Calculated properties

* Mg$_{3}$Ru$_{2}$ (P4$_{1}$32): SevenNet-l3i5 (machine-learned potential) V/N 16.9 Å³/atom; vs lab value: volume = 16.63 Å³/atom (diffraction)
* La2MoN2O2 (P-6m2): PBEsol V/N 14.8 Å³/atom
* rock-salt potassium bromide: SevenNet-0+D3(BJ) (machine-learned potential) V/N 35.1 Å³/atom; vs lab value: volume = 35.69 Å³/atom (diffraction)
* Ti$_{4}$CoNi$_{3}$Si$_{4}$ (Pm): MS2 V/N 12.8 Å³/atom
* silver antimony selenide (P3m1): r2SCAN V/N 30.2 Å³/atom
* ZrWTe$_{4}$ (P2/m): r²SCAN+rVV10 V/N 27.7 Å³/atom
* ordered Sn$_{0.75}$Ge$_{0.25}$O$_{2}$ (Immm): PBE V/N 11.9 Å³/atom
* ordered AlP$_{0.5}$As$_{0.5}$ (P$\bar{4}$m2): PBE+D4 V/N 21.5 Å³/atom
* PdCuSn2 (Pnnm): WC V/N 19.4 Å³/atom
* Si$_{5}$C$_{3}$ (P$\bar{4}$3m), (001) in-plane biaxial strain of +3%: Tersoff (force field) V/N 12.8 Å³/atom
* Ir$_{2}$Cu (I4/mcm): PBEsol V/N 13.5 Å³/atom
* InGaAlP3 (P3m1): LDA V/N 21.5 Å³/atom
* mu-Ta$_{7}$Fe$_{6}$: PBEsol V/N 14.1 Å³/atom
* rutile zinc difluoride (P4$_{2}$/mnm): PBEsol V/N 11.7 Å³/atom; vs lab value: volume = 11.55 Å³/atom (diffraction)
* FeNiP (Pm), (010) in-plane biaxial strain of -2%: PET-OMat-S (machine-learned potential) V/N 10.8 Å³/atom
* anhydrite (calcium sulphate) (Cmcm): PBEsol V/N 12.6 Å³/atom; vs lab value: volume = 12.76 Å³/atom (diffraction)